First-principles data

Compound, Symmetry, lab value, Functional, Calculated smallest valence-to-conduction band gap at the same k-point [eV]
ordered W0.5Mo0.5Se0.25S1.75, "Cm, monoclinic", -, HSEsol, 1.827
ordered Ga0.4Al0.6As, "I-4m2, tetragonal", -, PBE+D4, 1.163
ordered Zr0.5Ti0.5O2, "I-4m2, tetragonal", "Zr0.5Ti0.5O2 (alloy, Pbcn): band gap 3.65 eV (diffuse reflectance at room temperature)", AM05, 2.533
ordered ZnGa0.5In1.5O4, "Cm, monoclinic", -, LDA, 0.786